Calculated properties

- Ti4ZnInN2 [#187], ε = -3% along [1-100], all other strain components zero: DFT-PBEsol mean density of states in a window of roughly ±0.2 eV centred on E_F 0.465 states/eV per atom, elastic strain energy 10.99 meV/atom, axial stress under uniaxial loading (tensile positive) -9.322 GPa
- PdIn2 [#225]: DFT (LDA) softest optical mode frequency at q = 0 (negative if unstable) 135.2 1/cm
- Hf2PtNi [#38]: MS0 (remark: doubtful: it includes the strain energy of another functional's geometry) formation enthalpy -0.86 eV atom⁻¹
- rhombohedral BiFeO3 [R3c], -2% biaxial strain in the (10-10) plane: DFT-HSE06 magnetic moment 0.00 Bohr magnetons per atom [lab value: BiFeO3 (perovskite): saturation moment per atom = 0.01 μB (in a saturating field, 5 K, weak ferromagnetism of canted antiferromagnet, epitaxial film, SQUID magnetometry)]
- Ba2AgP [#166]: PET-OMAD-S (machine-learned potential) (remark: without LO-TO splitting) ω_max(Γ) 197 1/cm
- InAl5As6 [#21]: DFT-PBEsol static dielectric constant 12.3
- Sn2CGe [#186]: DFT-PBEsol bulk elastic modulus 75 GPa
- BaCaSe2 [#194], in the BaCaS2 lattice: HISS calculated direct band gap 3.573 eV
- MgNbRh2 [#123]: DFT-PBEsol calculated density 8.831 g/cm³, mean nearest-neighbor separation 2.703 Å, length of lattice vector a 3.015 Å, c 6.683 Å, mean Nb-site bond distance (CN = 12) 2.803 Å
- HfSnS2Se2 [#164], ε_biax = -1% in the (0001) plane: r²SCAN+D3(BJ) V/N 23.6 Å^3/atom
- HfNb2O7 [#205], under 4 GPa: DFT-PBEsol V/N 17.2 Å^3/atom
- LiO [#12], under 1.5 GPa: DFT-r2SCAN calculated direct band gap 3.484 eV [lab value: LiO (P63/mmc) at ambient pressure: optical gap = 3.0 eV (powder, 295 K, UV/Vis diffuse reflectance)]
- Zn3CdSTe3 [#8]: DFT-HSE06 bulk elastic modulus 50 GPa
- HgGaBr4 [#2], under 1.5 GPa: HSE06+D3(BJ) softest optical mode frequency at q = 0 (negative if unstable) 22.00 1/cm
- SrZnO2 [#152], in the BaZnO2 lattice: DFT-HSE06 calculated direct band gap 3.452 eV [lab value: SrZnO2 (Pnma): band gap = 3.95 eV (nanostructure, optical absorption edge)]
- CuAlSn2O6 [#146]: DFT-r2SCAN V/N 10.9 Å^3/atom